Relaxed structures from a DFT study of interstitial Co in Cu2O (Pn-3m)

They can include metastable forms and reference structures, such as a clean host or a free molecule. Learned potentials proposed many of the starting structures, and made any amorphous part.

A periodic cell (CoCu36O18, charge +3), relaxed in r2SCAN with forces of up to 0.14 eV/Å left:
55
Lattice="0 -4.2466 -8.4931 -8.4931 0 4.2466 -4.2466 8.4931 0" pbc="T T T"
O -3.198 1.011 -7.426
Cu -4.286 -2.122 -6.368
Cu -6.33 0.042 -6.397
Cu -4.193 2.141 -6.372
Cu -6.366 4.253 -6.373
Cu -2.153 -0.022 -6.344
O -1.074 -1.072 -5.304
O -5.279 -0.987 -5.316
O -9.564 3.175 -5.315
O -5.194 3.28 -5.331
Cu -4.203 0.056 -4.266
Cu -10.528 1.865 -4.33
Cu -6.33 2.25 -4.307
Cu -8.221 4.144 -4.337
Co -10.616 4.262 -4.262
Cu -2.124 -2.092 -4.206
Cu -6.45 -1.823 -4.156
Cu -8.488 0.006 -4.243
Cu -4.126 4.292 -4.216
O -7.448 1.194 -3.288
O -7.412 -3.156 -3.189
O -7.423 5.336 -3.158
O -3.163 1.069 -3.148
Cu -4.322 -2.113 -2.168
Cu -6.432 0.066 -2.239
Cu -8.533 -2.131 -2.132
Cu -2.105 -0.035 -2.142
Cu -4.239 2.124 -2.119
Cu -8.51 2.161 -2.133
Cu -6.361 4.282 -2.104
Cu -4.146 6.368 -2.09
Cu -10.689 4.365 -1.872
O -5.421 -1.035 -1.161
O -5.309 3.181 -1.087
O -5.294 7.399 -1.088
O -9.549 3.189 -1.016
Cu -6.404 2.137 -0.055
Cu -8.533 0.048 -0.043
Cu -4.353 -0.039 -0.035
Cu -8.456 4.206 0.04
Cu -4.272 4.199 0.029
Cu -6.355 6.339 -0.044
Cu -10.602 6.373 -0.005
Cu -0.249 0.108 0.079
Cu -2.149 2.007 0.06
Cu -10.574 2.115 0.054
O -7.436 1.066 1.009
O -3.292 0.981 1.081
O -11.543 5.288 1.149
O -7.416 5.325 1.05
Cu -6.294 -0.12 1.85
Cu -8.467 2.091 2.136
Cu -8.454 6.398 2.107
Cu -10.533 4.195 2.237
O -9.524 3.066 3.29

A periodic cell (CoCu36O18, charge +3, atomic moments summing to 2 μB), relaxed in r2SCAN:
55
Lattice="0 -4.2466 -8.4931 -8.4931 0 4.2466 -4.2466 8.4931 0" pbc="T T T"
Cu -0.309 -4.121 -8.356
O -3.204 1.033 -7.406
Cu -6.328 0.025 -6.376
Cu -4.203 2.179 -6.379
Cu -6.364 4.253 -6.351
Cu -4.279 -2.161 -6.33
Cu -2.163 -0.015 -6.331
O -1.079 -1.055 -5.287
O -5.277 -1.014 -5.301
O -9.548 3.165 -5.307
O -5.2 3.285 -5.3
Cu -10.508 1.802 -4.345
Cu -6.317 2.224 -4.29
Cu -8.176 4.128 -4.34
Cu -2.12 -2.096 -4.202
Cu -8.487 0.001 -4.236
Cu -4.202 0.014 -4.229
Co -10.612 4.249 -4.235
Cu -4.141 4.304 -4.184
Cu -6.456 -1.797 -4.116
O -7.437 1.172 -3.27
O -7.418 -3.155 -3.155
O -7.41 5.322 -3.152
O -3.168 1.069 -3.144
Cu -6.434 0.05 -2.205
Cu -8.497 2.183 -2.159
Cu -8.506 -2.098 -2.097
Cu -4.3 -2.129 -2.15
Cu -2.128 -0.022 -2.106
Cu -4.237 2.124 -2.106
Cu -6.344 4.27 -2.099
Cu -4.173 6.376 -2.052
Cu -10.693 4.39 -1.79
O -5.407 -1.056 -1.144
O -5.302 3.178 -1.062
O -5.312 7.416 -1.051
O -9.544 3.169 -1.014
Cu -4.335 -0.05 -0.031
Cu -8.512 0.011 0.004
Cu -6.382 2.129 -0.021
Cu -8.465 4.226 0.02
Cu -4.278 4.244 0.021
Cu -6.367 6.344 -0.01
Cu -10.61 6.372 0.015
Cu -2.162 2.028 0.077
Cu -10.586 2.111 0.053
O -7.434 1.07 1.036
O -3.284 0.972 1.091
O -7.414 5.299 1.066
O -11.563 5.308 1.178
Cu -6.277 -0.14 1.818
Cu -8.481 6.347 2.115
Cu -8.477 2.057 2.183
Cu -10.536 4.199 2.235
O -9.534 3.072 3.296

A periodic cell (CoCu36O18, charge +1, atomic moments summing to 2.1 μB), relaxed in r2SCAN:
55
Lattice="0 -4.2466 -8.4931 -8.4931 0 4.2466 -4.2466 8.4931 0" pbc="T T T"
Cu -0.333 -4.146 -8.338
O -3.216 1.007 -7.415
Cu -4.337 -2.136 -6.355
Cu -4.207 2.173 -6.394
Cu -6.387 4.266 -6.367
Cu -2.174 -0.032 -6.338
O -1.097 -1.076 -5.295
O -5.336 -0.982 -5.332
O -9.566 3.159 -5.322
O -5.206 3.298 -5.334
Cu -8.201 4.137 -4.351
Cu -8.502 -0.006 -4.251
Cu -4.261 0.048 -4.269
Cu -10.524 1.815 -4.342
Cu -6.332 2.245 -4.323
Co -10.639 4.256 -4.265
Cu -2.143 -2.102 -4.201
Cu -2.117 2.093 -4.192
Cu -4.138 4.288 -4.2
Cu -6.482 -1.8 -4.126
O -7.463 1.198 -3.313
O -7.427 -3.163 -3.153
O -3.204 1.047 -3.156
O -7.447 5.341 -3.147
Cu -4.339 -2.099 -2.156
Cu -6.471 0.08 -2.23
Cu -8.525 2.174 -2.17
Cu -8.529 -2.115 -2.11
Cu -2.144 -0.04 -2.135
Cu -4.255 2.122 -2.123
Cu -6.364 4.287 -2.118
Cu -4.158 6.35 -2.091
Cu -10.684 4.363 -1.823
O -5.455 -1.027 -1.161
O -5.319 3.188 -1.093
O -5.291 7.416 -1.108
O -9.552 3.15 -0.996
Cu -6.405 2.142 -0.055
Cu -6.367 6.368 -0.071
Cu -8.53 0.025 -0.039
Cu -4.37 -0.039 -0.042
Cu -8.477 4.221 0.023
Cu -4.275 4.202 0.018
Cu -10.617 6.364 0.003
Cu -2.187 2.005 0.072
O -7.445 1.069 0.997
O -7.428 5.348 1.013
O -3.328 0.979 1.094
O -11.541 5.268 1.165
Cu -6.297 -0.154 1.795
Cu -6.367 4.308 2.077
Cu -8.483 6.387 2.079
Cu -8.472 2.049 2.164
Cu -10.535 4.157 2.236
O -9.535 3.033 3.303

A periodic cell (CoCu36O18, charge -1), relaxed in r2SCAN:
55
Lattice="0 -4.2466 -8.4931 -8.4931 0 4.2466 -4.2466 8.4931 0" pbc="T T T"
O -3.151 0.986 -7.416
Cu -6.332 0.051 -6.396
Cu -4.107 2.196 -6.411
Cu -6.359 4.223 -6.38
Cu -4.363 -2.242 -6.286
Cu -2.138 -0.062 -6.336
O -9.583 3.188 -5.389
O -5.119 3.313 -5.355
O -1.094 -1.131 -5.291
O -5.323 -1.001 -5.319
Cu -10.512 1.882 -4.358
Cu -6.304 2.295 -4.359
Cu -8.154 4.149 -4.428
Cu -4.263 0.05 -4.278
Cu -2.132 -2.146 -4.184
Cu -8.491 0.011 -4.229
Cu -2.1 2.099 -4.183
Co -10.542 4.303 -4.247
Cu -4.054 4.307 -4.222
Cu -6.529 -1.8 -4.121
O -7.447 1.275 -3.328
O -3.208 1.053 -3.171
O -7.428 -3.196 -3.145
O -7.438 5.322 -3.12
Cu -6.497 0.097 -2.257
Cu -4.349 -2.104 -2.162
Cu -8.42 -2.005 -2.161
Cu -8.503 2.255 -2.185
Cu -2.175 -0.053 -2.142
Cu -4.243 2.128 -2.125
Cu -6.327 4.302 -2.1
Cu -4.148 6.348 -2.091
Cu -10.647 4.362 -1.835
O -5.458 -0.998 -1.183
O -5.281 3.199 -1.079
O -5.323 7.394 -1.132
O -9.518 3.165 -0.948
Cu -8.545 0.013 -0.071
Cu -6.414 2.156 -0.091
Cu -6.375 6.364 -0.066
Cu -4.396 -0.037 -0.031
Cu -4.21 4.197 0.017
Cu -10.622 6.389 -0.017
Cu -0.226 0.07 0.062
Cu -2.178 1.954 0.081
Cu -8.445 4.231 0.068
O -7.493 1.108 0.934
O -3.327 0.939 1.106
O -7.395 5.352 1.059
O -11.496 5.282 1.184
Cu -6.384 -0.089 1.839
Cu -8.489 2.027 2.183
Cu -8.401 6.35 2.22
Cu -10.499 4.176 2.275
O -9.534 3.012 3.338

A periodic cell (CoCu36O18, charge -1, atomic moments summing to 2.1 μB), relaxed in r2SCAN:
55
Lattice="0 -4.2466 -8.4931 -8.4931 0 4.2466 -4.2466 8.4931 0" pbc="T T T"
O -3.143 0.998 -7.426
Cu -4.111 2.175 -6.402
Cu -6.355 4.225 -6.381
Cu -4.334 -2.203 -6.321
Cu -2.15 -0.053 -6.32
O -9.572 3.194 -5.375
O -5.11 3.309 -5.359
O -1.108 -1.113 -5.26
O -5.317 -1.024 -5.316
Cu -10.474 1.804 -4.396
Cu -8.111 4.135 -4.435
Cu -4.254 0.039 -4.278
Cu -6.284 2.291 -4.349
Cu -2.174 -2.126 -4.174
Cu -8.49 0.01 -4.235
Co -10.58 4.271 -4.244
Cu -4.072 4.28 -4.187
Cu -6.541 -1.755 -4.104
O -7.456 1.276 -3.341
O -3.205 1.051 -3.172
O -7.428 -3.19 -3.147
O -7.486 5.329 -3.111
Cu -6.514 0.106 -2.262
Cu -8.487 -2.026 -2.153
Cu -8.489 2.236 -2.163
Cu -4.374 -2.096 -2.141
Cu -2.158 -0.046 -2.145
Cu -4.241 2.13 -2.128
Cu -6.352 4.304 -2.104
Cu -4.132 6.351 -2.099
Cu -10.674 4.396 -1.777
O -5.489 -0.987 -1.183
O -5.282 3.211 -1.092
O -5.285 7.409 -1.136
O -9.52 3.174 -0.968
Cu -4.395 -0.018 -0.066
Cu -6.4 2.168 -0.078
Cu -6.335 6.358 -0.073
Cu -8.552 0.024 -0.039
Cu -8.421 4.226 0.046
Cu -4.213 4.201 0.014
Cu -10.626 6.385 -0.01
Cu -0.309 0.106 0.114
Cu -2.194 1.963 0.076
Cu -10.586 2.097 0.057
O -7.47 1.107 0.96
O -7.369 5.343 1.039
O -3.334 0.932 1.101
O -11.492 5.266 1.186
Cu -6.34 -0.125 1.784
Cu -6.312 4.278 2.078
Cu -8.491 2.048 2.163
Cu -8.377 6.346 2.202
Cu -10.487 4.158 2.266
O -9.524 3.008 3.343

A periodic cell (CoCu36O18, atomic moments summing to 1.1 μB), relaxed in r2SCAN:
55
Lattice="0 -4.2466 -8.4931 -8.4931 0 4.2466 -4.2466 8.4931 0" pbc="T T T"
Cu -0.344 -4.119 -8.343
O -3.192 1.005 -7.43
Cu -4.172 2.177 -6.411
Cu -6.382 4.259 -6.371
Cu -4.355 -2.158 -6.345
Cu -2.173 -0.035 -6.335
O -5.177 3.296 -5.354
O -1.109 -1.085 -5.287
O -5.341 -0.992 -5.324
O -9.572 3.178 -5.342
Cu -10.49 1.8 -4.363
Cu -8.187 4.131 -4.366
Cu -4.271 0.043 -4.264
Cu -6.319 2.266 -4.33
Co -10.636 4.251 -4.257
Cu -2.156 -2.105 -4.19
Cu -8.501 0 -4.249
Cu -2.114 2.087 -4.181
Cu -4.124 4.284 -4.208
Cu -6.505 -1.792 -4.114
O -7.461 1.223 -3.322
O -3.21 1.039 -3.154
O -7.421 -3.174 -3.14
O -7.461 5.338 -3.137
Cu -8.555 -2.093 -2.152
Cu -4.351 -2.101 -2.15
Cu -6.483 0.086 -2.242
Cu -8.516 2.193 -2.169
Cu -2.147 -0.044 -2.13
Cu -4.255 2.12 -2.122
Cu -6.362 4.288 -2.12
Cu -4.152 6.352 -2.094
Cu -10.672 4.365 -1.804
O -5.47 -1.022 -1.167
O -5.312 3.194 -1.094
O -5.281 7.416 -1.109
O -9.542 3.146 -0.979
Cu -6.408 2.15 -0.063
Cu -6.351 6.365 -0.069
Cu -8.549 0.027 -0.04
Cu -4.395 -0.041 -0.035
Cu -8.465 4.219 0.035
Cu -4.261 4.204 0.012
Cu -10.622 6.366 0.003
Cu -2.198 1.992 0.08
O -7.465 1.085 0.983
O -7.413 5.348 1.017
O -3.346 0.965 1.102
O -11.539 5.263 1.166
Cu -6.316 -0.135 1.788
Cu -6.356 4.301 2.077
Cu -8.47 6.36 2.113
Cu -8.491 2.046 2.166
Cu -10.53 4.156 2.242
O -9.542 3.025 3.315

A periodic cell (CoCu36O18, charge +2, atomic moments summing to 3.1 μB), relaxed in r2SCAN:
55
Lattice="0 -4.2466 -8.4931 -8.4931 0 4.2466 -4.2466 8.4931 0" pbc="T T T"
O -3.193 1.031 -7.426
Cu -4.285 -2.153 -6.352
Cu -6.327 0.03 -6.396
Cu -4.198 2.169 -6.391
Cu -6.368 4.253 -6.372
Cu -2.155 -0.016 -6.346
O -1.076 -1.058 -5.299
O -5.283 -1.011 -5.316
O -9.551 3.172 -5.328
O -5.196 3.289 -5.328
Cu -10.507 1.809 -4.368
Cu -8.169 4.134 -4.367
Cu -6.316 2.233 -4.314
Co -10.611 4.257 -4.253
Cu -2.111 -2.098 -4.207
Cu -8.488 0.006 -4.244
Cu -4.214 0.028 -4.248
Cu -4.14 4.3 -4.2
Cu -6.465 -1.79 -4.13
O -7.442 1.19 -3.292
O -7.422 -3.155 -3.173
O -3.17 1.071 -3.16
O -7.417 5.327 -3.165
Cu -4.304 -2.116 -2.169
Cu -6.44 0.066 -2.227
Cu -8.504 2.191 -2.17
Cu -8.507 -2.103 -2.109
Cu -2.129 -0.027 -2.128
Cu -4.24 2.125 -2.123
Cu -6.341 4.279 -2.118
Cu -4.169 6.368 -2.083
Cu -10.695 4.397 -1.809
O -5.418 -1.046 -1.167
O -5.303 3.184 -1.082
O -5.302 7.415 -1.081
O -9.547 3.181 -1.026
Cu -4.342 -0.046 -0.052
Cu -8.516 0.024 -0.017
Cu -10.587 2.116 0.038
Cu -6.39 2.14 -0.042
Cu -8.463 4.233 0.011
Cu -4.259 4.23 0.002
Cu -10.609 6.374 -0.005
Cu -6.367 6.351 -0.042
Cu -0.313 0.125 0.118
Cu -2.166 2.026 0.065
O -7.434 1.076 1.019
O -7.408 5.312 1.047
O -3.291 0.971 1.075
O -11.552 5.299 1.158
Cu -6.283 -0.142 1.797
Cu -8.471 6.36 2.101
Cu -8.471 2.067 2.168
Cu -10.527 4.193 2.22
O -9.53 3.069 3.291

A periodic cell (CoCu80O40, charge +1, atomic moments summing to 2.1 μB), relaxed in r2SCAN:
121
Lattice="4.2466 8.4931 8.4931 8.4931 -4.2466 8.4931 4.2466 8.4931 -8.4931" pbc="T T T"
Cu 6.412 6.341 -4.216
Cu 4.329 8.52 -4.243
Cu 6.402 10.631 -4.243
O 5.316 5.29 -3.184
O 5.388 9.553 -3.152
Cu 6.418 12.741 -2.151
Cu 6.358 4.213 -2.124
Cu 8.514 6.32 -2.123
Cu 4.275 6.379 -2.134
Cu 6.425 8.462 -2.094
Cu 8.548 10.572 -2.109
O 3.155 3.263 -1.079
O 7.473 11.666 -1.102
O 7.451 7.356 -1.044
Cu 6.369 2.137 0.019
Cu 8.458 4.223 -0.002
Cu 4.235 4.291 -0.01
Cu 6.364 6.341 0.032
Cu 10.614 6.31 0.047
Cu 8.482 8.435 0.023
Cu 6.386 10.642 -0.035
Cu 10.617 10.55 0.025
Cu 8.505 12.702 0.007
Cu 2.003 2.448 0.131
Cu 12.424 4.344 0.126
O 5.3 9.618 1.034
O 1.055 1.075 1.089
O 5.313 1.091 1.093
O 5.272 5.322 1.1
O 9.5 5.28 1.084
O 9.509 9.529 1.078
O 9.575 13.736 1.079
Cu 4.21 2.147 2.118
Cu 8.477 2.145 2.116
Cu 6.327 4.245 2.146
Cu 10.643 4.268 2.111
Cu 4.194 6.413 2.106
Cu 8.434 6.363 2.115
Cu 6.323 8.521 2.096
Cu 8.459 10.614 2.126
Cu 8.552 14.886 2.088
Cu 12.722 6.403 2.153
Cu 10.571 8.498 2.161
Cu 10.579 12.669 2.18
Cu 2.06 0.149 2.446
O 11.768 3.245 3.147
O 3.154 3.235 3.162
O 7.393 3.173 3.187
O 7.367 7.437 3.156
O 11.665 7.467 3.215
O 7.417 11.7 3.178
O 3.222 -1.057 3.251
O 11.63 11.612 3.25
Cu 8.52 0.027 4.214
Cu 10.68 2.178 4.181
Cu 4.248 4.247 4.245
Cu 8.485 4.225 4.218
Cu 6.354 6.354 4.244
Cu 10.617 6.369 4.241
Cu 6.326 10.645 4.212
Cu 8.489 12.74 4.246
Cu 4.317 -0.045 4.318
Cu 6.402 2.084 4.286
Cu 8.421 8.472 4.251
Cu 12.752 8.509 4.265
Cu 10.548 10.562 4.302
Cu 12.71 12.711 4.251
O 9.592 1.123 5.224
O 5.277 9.544 5.24
O 5.348 5.255 5.324
O 9.565 5.275 5.268
O 13.844 9.561 5.295
O 13.804 13.776 5.271
O 5.393 1.003 5.376
O 9.465 9.51 5.354
Cu 6.435 8.333 6.045
Cu 10.637 0.07 6.304
Cu 10.657 4.245 6.325
Cu 8.505 6.345 6.322
Cu 14.869 12.698 6.309
Cu 8.511 -2.183 6.393
Cu 6.427 -0.079 6.441
Cu 8.53 2.111 6.351
Cu 6.394 4.184 6.397
Cu 4.294 6.348 6.365
Cu 12.81 6.389 6.368
Cu 10.589 8.482 6.386
Cu 8.431 10.618 6.401
Cu 12.76 10.596 6.36
O 11.716 3.214 7.409
O 7.442 7.414 7.408
O 11.735 7.462 7.4
O 11.677 11.643 7.412
O 15.93 11.656 7.383
O 7.481 -1.143 7.509
O 7.448 3.104 7.455
Cu 6.495 6.044 8.368
Cu 10.624 6.426 8.437
Cu 8.809 8.386 8.375
Cu 8.511 0 8.515
Cu 10.614 2.186 8.461
Cu 8.476 4.242 8.467
Cu 12.756 4.299 8.461
Co 6.37 8.494 8.492
Cu 12.784 8.522 8.477
Cu 14.877 10.604 8.453
O 9.541 1.137 9.527
O 9.508 5.388 9.467
O 13.811 9.597 9.555
Cu 10.555 4.321 10.538
Cu 10.596 0.06 10.588
Cu 8.451 2.13 10.623
Cu 8.478 6.422 10.588
Cu 12.727 6.411 10.601
Cu 14.874 8.531 10.606
Cu 10.618 8.533 10.654
O 11.595 3.245 11.604
O 11.675 7.448 11.692
Cu 10.585 2.159 12.689
Cu 12.671 4.29 12.665
Cu 10.618 6.368 12.732

A periodic cell (CoCu36O18, charge +1, atomic moments summing to 2 μB), relaxed in r2SCAN:
55
Lattice="0 -4.2466 -8.4931 -8.4931 0 4.2466 -4.2466 8.4931 0" pbc="T T T"
O -3.255 0.989 -7.43
Cu -4 -2.468 -6.549
Cu -2.137 -0.037 -6.373
Cu -6.228 4.042 -6.398
Cu -4.291 1.986 -6.295
O -5.062 -1.351 -5.585
O -0.982 -1.084 -5.384
O -9.512 3.04 -5.283
O -5.304 3.038 -5.184
Co -6.087 -2.44 -4.484
Cu -4.148 -0.248 -4.379
Cu -2.023 -2.168 -4.312
Cu -8.426 4.159 -4.272
Cu -10.688 2.079 -4.232
Cu -2.273 2.075 -4.176
Cu -4.257 4.181 -4.205
Cu -6.65 -0.242 -4.112
Cu -8.944 0.21 -4.085
Cu -6.511 2.228 -4.063
O -7.302 -3.16 -3.305
O -3.304 0.901 -3.206
O -7.377 5.301 -3.247
O -7.612 1.144 -3.013
Cu -8.364 -2.05 -2.26
Cu -4.271 -2.148 -2.231
Cu -2.147 -0.08 -2.16
Cu -4.334 1.993 -2.133
Cu -6.375 4.237 -2.126
Cu -10.596 4.306 -2.112
Cu -4.255 6.364 -2.136
Cu -8.665 2.205 -1.945
Cu -6.508 0.16 -1.776
O -5.331 -1.121 -1.114
O -5.362 3.104 -1.081
O -5.288 7.428 -1.063
O -9.725 3.253 -0.887
Cu -4.128 -0.179 -0.108
Cu -1.993 2.015 -0.116
Cu -8.476 -0.045 0.027
Cu -6.411 2.059 0.022
Cu -4.294 4.182 -0.041
Cu -10.615 6.325 -0.027
Cu -6.303 6.311 -0.003
Cu -8.509 4.224 0.098
O -2.914 0.784 0.875
O -11.703 5.306 1.038
O -7.41 0.981 1.137
O -7.317 5.221 1.086
Cu -6.213 4.017 1.945
Cu -6.32 -0.141 2.126
Cu -10.655 4.23 2.087
Cu -8.41 2.143 2.168
Cu -8.422 6.236 2.157
O -9.548 3.227 3.14
Cu -8.395 0.015 4.149

A periodic cell (CoCu36O18, charge +1, net moment 2 μB), relaxed in HSE06:
55
Lattice="0 -4.2466 -8.4931 -8.4931 0 4.2466 -4.2466 8.4931 0" pbc="T T T"
O -3.216 1.003 -7.416
Cu -4.33 -2.138 -6.352
Cu -4.208 2.165 -6.395
Cu -6.388 4.262 -6.366
Cu -2.17 -0.032 -6.341
O -1.095 -1.074 -5.295
O -5.329 -0.98 -5.331
O -9.57 3.164 -5.321
O -5.215 3.288 -5.337
Cu -4.257 0.045 -4.264
Cu -10.531 1.812 -4.343
Cu -6.322 2.223 -4.317
Cu -8.198 4.141 -4.346
Co -10.637 4.255 -4.262
Cu -2.139 -2.104 -4.204
Cu -8.504 -0.004 -4.25
Cu -2.12 2.094 -4.195
Cu -4.16 4.283 -4.191
Cu -6.476 -1.801 -4.133
O -7.466 1.188 -3.303
O -7.427 -3.165 -3.157
O -3.205 1.051 -3.157
O -7.438 5.34 -3.147
Cu -4.329 -2.103 -2.154
Cu -6.462 0.087 -2.212
Cu -8.525 2.175 -2.164
Cu -8.525 -2.113 -2.105
Cu -2.144 -0.034 -2.138
Cu -4.258 2.122 -2.124
Cu -6.363 4.283 -2.116
Cu -4.17 6.354 -2.095
Cu -10.689 4.354 -1.818
O -5.445 -1.033 -1.154
O -5.317 3.188 -1.092
O -5.304 7.413 -1.109
O -9.553 3.151 -0.993
Cu -4.351 -0.033 -0.054
Cu -6.4 2.143 -0.052
Cu -6.371 6.366 -0.064
Cu -8.53 0.022 -0.035
Cu -8.478 4.225 0.021
Cu -4.274 4.207 0.012
Cu -10.619 6.364 0
Cu -0.333 0.101 0.138
Cu -2.196 2.028 0.067
O -7.449 1.076 0.993
O -7.429 5.343 1.018
O -3.316 0.982 1.094
O -11.553 5.275 1.155
Cu -6.299 -0.135 1.797
Cu -6.368 4.302 2.081
Cu -8.487 6.378 2.085
Cu -8.476 2.056 2.161
Cu -10.543 4.151 2.214
O -9.536 3.046 3.296

A periodic cell (CoCu36O18, net moment 3 μB), relaxed in HSE06:
55
Lattice="0 -4.2466 -8.4931 -8.4931 0 4.2466 -4.2466 8.4931 0" pbc="T T T"
O -3.206 0.994 -7.419
Cu -4.186 2.166 -6.4
Cu -6.385 4.256 -6.369
Cu -4.342 -2.149 -6.348
Cu -2.174 -0.037 -6.332
O -1.107 -1.076 -5.28
O -5.325 -0.978 -5.331
O -9.57 3.168 -5.337
O -5.192 3.288 -5.344
Cu -10.514 1.79 -4.364
Cu -8.177 4.142 -4.368
Cu -4.258 0.048 -4.264
Cu -6.315 2.234 -4.327
Co -10.635 4.249 -4.254
Cu -2.151 -2.102 -4.189
Cu -8.503 -0.001 -4.249
Cu -2.116 2.089 -4.189
Cu -4.146 4.272 -4.187
Cu -6.485 -1.786 -4.124
O -7.466 1.208 -3.314
O -3.207 1.048 -3.154
O -7.427 -3.164 -3.148
O -7.449 5.341 -3.132
Cu -4.346 -2.101 -2.151
Cu -6.474 0.098 -2.224
Cu -8.522 2.186 -2.167
Cu -8.55 -2.111 -2.115
Cu -2.146 -0.039 -2.137
Cu -4.258 2.122 -2.124
Cu -6.362 4.286 -2.114
Cu -4.159 6.351 -2.097
Cu -10.684 4.37 -1.796
O -5.462 -1.02 -1.162
O -5.312 3.191 -1.094
O -5.297 7.409 -1.117
O -9.546 3.146 -0.983
Cu -4.37 -0.025 -0.06
Cu -6.404 2.15 -0.06
Cu -6.36 6.362 -0.069
Cu -8.543 0.028 -0.034
Cu -8.468 4.219 0.024
Cu -4.265 4.203 0.01
Cu -10.623 6.367 0.001
Cu -0.351 0.115 0.143
Cu -2.203 2.017 0.078
O -7.461 1.089 0.982
O -7.416 5.337 1.013
O -3.333 0.971 1.097
O -11.544 5.263 1.16
Cu -6.31 -0.132 1.786
Cu -6.357 4.298 2.074
Cu -8.47 6.369 2.092
Cu -8.483 2.054 2.163
Cu -10.533 4.147 2.224
O -9.539 3.036 3.309

A periodic cell (CoCu36O18, charge +3), relaxed in HSE06:
55
Lattice="0 -4.2466 -8.4931 -8.4931 0 4.2466 -4.2466 8.4931 0" pbc="T T T"
O -3.207 1.013 -7.41
Cu -4.274 -2.144 -6.36
Cu -4.204 2.163 -6.382
Cu -6.369 4.256 -6.37
Cu -2.146 -0.028 -6.345
O -1.057 -1.071 -5.31
O -5.274 -0.999 -5.328
O -9.567 3.189 -5.298
O -5.215 3.282 -5.323
Cu -8.49 0 -4.258
Cu -10.522 1.837 -4.314
Cu -6.325 2.214 -4.314
Cu -8.224 4.152 -4.317
Co -10.625 4.258 -4.268
Cu -2.1 -2.098 -4.215
Cu -6.429 -1.814 -4.15
Cu -4.218 0.028 -4.24
Cu -4.167 4.298 -4.192
O -7.445 1.168 -3.288
O -7.39 -3.169 -3.195
O -3.176 1.071 -3.161
O -7.41 5.336 -3.17
Cu -4.294 -2.113 -2.159
Cu -6.43 0.06 -2.213
Cu -8.503 2.185 -2.178
Cu -8.483 -2.11 -2.125
Cu -2.132 -0.018 -2.128
Cu -4.239 2.13 -2.124
Cu -6.345 4.276 -2.122
Cu -4.184 6.378 -2.072
Cu -10.67 4.351 -1.845
O -5.41 -1.053 -1.143
O -5.303 3.188 -1.087
O -5.32 7.421 -1.07
O -9.535 3.164 -1.013
Cu -4.322 -0.044 -0.05
Cu -6.373 2.132 -0.052
Cu -8.507 0.012 -0.022
Cu -10.586 2.113 0.047
Cu -8.466 4.242 0.011
Cu -4.271 4.226 0.01
Cu -10.606 6.365 0.003
Cu -6.38 6.356 -0.029
Cu -0.265 0.101 0.092
Cu -2.161 2.054 0.061
O -7.429 1.079 1.001
O -3.271 0.981 1.068
O -11.579 5.317 1.149
O -7.426 5.324 1.059
Cu -6.272 -0.094 1.821
Cu -8.476 2.072 2.141
Cu -6.334 4.28 2.092
Cu -8.495 6.374 2.107
Cu -10.55 4.185 2.192
O -9.53 3.078 3.264

A periodic cell (CoCu36O18, charge -1), relaxed in HSE06:
55
Lattice="0 -4.2466 -8.4931 -8.4931 0 4.2466 -4.2466 8.4931 0" pbc="T T T"
O -3.181 0.95 -7.396
Cu -6.332 0.075 -6.393
Cu -4.13 2.188 -6.415
Cu -6.353 4.24 -6.381
Cu -4.347 -2.219 -6.305
Cu -2.134 -0.078 -6.343
O -9.584 3.169 -5.39
O -1.07 -1.117 -5.3
O -5.29 -0.956 -5.34
O -5.164 3.284 -5.345
Cu -8.187 4.175 -4.379
Cu -4.243 0.067 -4.274
Cu -10.564 1.901 -4.312
Cu -6.302 2.245 -4.332
Cu -2.099 -2.134 -4.194
Cu -6.467 -1.837 -4.176
Cu -8.495 0.015 -4.237
Co -10.549 4.288 -4.249
Cu -4.105 4.28 -4.209
O -7.447 1.225 -3.308
O -3.2 1.065 -3.163
O -7.419 -3.173 -3.137
O -7.386 5.345 -3.115
Cu -4.346 -2.117 -2.171
Cu -6.461 0.095 -2.232
Cu -8.524 2.238 -2.195
Cu -8.462 -2.097 -2.123
Cu -2.173 -0.038 -2.141
Cu -4.242 2.128 -2.123
Cu -6.317 4.291 -2.103
Cu -4.152 6.363 -2.09
Cu -10.629 4.3 -1.868
O -5.443 -1.017 -1.171
O -5.282 3.192 -1.083
O -5.351 7.39 -1.137
O -9.498 3.155 -0.922
Cu -8.532 0.019 -0.075
Cu -6.398 2.157 -0.083
Cu -6.385 6.373 -0.053
Cu -4.371 -0.023 -0.046
Cu -4.231 4.184 0.024
Cu -10.613 6.381 -0.007
Cu -0.198 0.038 0.052
Cu -2.174 2.005 0.077
Cu -10.586 2.107 0.079
Cu -8.452 4.242 0.083
O -7.5 1.125 0.919
O -3.301 0.958 1.092
O -7.402 5.361 1.065
O -11.531 5.282 1.16
Cu -6.393 -0.043 1.866
Cu -8.456 6.383 2.139
Cu -8.468 2.05 2.189
Cu -10.526 4.175 2.237
O -9.535 3.053 3.316
